Calculations on K2BeGeTe4 in I-4 (+1% biaxial strain in the (001) plane) with HSE06 hybrid DFT yield a calculated minimum vertical band gap of 2.076 eV.
Calculations on BaCaAg₂P₂ in #164 with HISS yield a calculated energy band gap of 0.77 eV.
Calculations on rutile-type zirconium(IV) oxide (at 4 gigapascals) with r2SCAN meta-GGA (remark: without LO-TO splitting) yield a highest optical phonon frequency at Γ of 800 cm^-1. Experiment gives ZrO2 (monoclinic, P21/c) at ambient pressure a highest zone-centre phonon of 753 cm⁻¹ (powder, Raman spectroscopy).
With PBEsol+D3(BJ), we obtain for Mg₂Zn₂S₃Se in #6 (uniaxial strain ε = +1.6% along [010]) a calculated energy band gap of 2.36 eV.
Calculations on TlSeO3F in P21/m with r²SCAN+D3(BJ) yield a mean high-frequency relative permittivity of 3.770 and a n_∞ (orientational average) of 1.942.
With DFT (PBEsol), we obtain for Nb₃MoSi₂Ge₂ in #25 (remark: doubtful) a resistivity ρ at 300 K of 29.4 micro-ohm cm.
With MACE-MPA-0 (machine-learned potential), we obtain for HfNbSiN in #160 a G_VRH of 51.27 GPa, a polycrystalline Young's modulus (Hill) of 138.7 GPa, a second-order elastic constant C11 of 219.1 GPa, a second-order elastic constant C12 of 104.8 GPa, a second-order elastic constant C13 of 135.9 GPa and a second-order elastic constant C33 of 224.2 GPa.
With HSE06 hybrid DFT, we obtain for ScAl₂N₃ in #119 (at 5 gigapascals) a calculated minimum vertical band gap of 3.639 eV.
With r2SCAN meta-GGA, we obtain for Sc₂Mn₂CoNi₃ in #69 a formation enthalpy of -0.36 eV per atom.
With LAK, we obtain for Ba₂Au in #166 (in the unit cell of Ba₂Pt) a near-Fermi-level density of states (DOS, window half-width ≈ 0.2 eV) of 1.009 states/eV per atom and a ⟨v_F⟩ of 3.463 10⁵ m/s.
With AM05, we obtain for Ni₂HfGe₂ in #139 a cell volume per atom of 14.3 Å3/atom.
With PET-OMat-S (machine-learned potential), we obtain for In2Ga2AsSb3 in Pm a G_VRH of 22.64 GPa, a polycrystalline Young's modulus (Hill) of 57.57 GPa, a polycrystalline Poisson's ratio ν (Hill average) of 0.271, a hardness (Vickers, empirical estimate) of 3.418 GPa, a polycrystalline P-wave velocity of 3.680 km/s and a polycrystalline shear wave velocity of 2.061 km/s.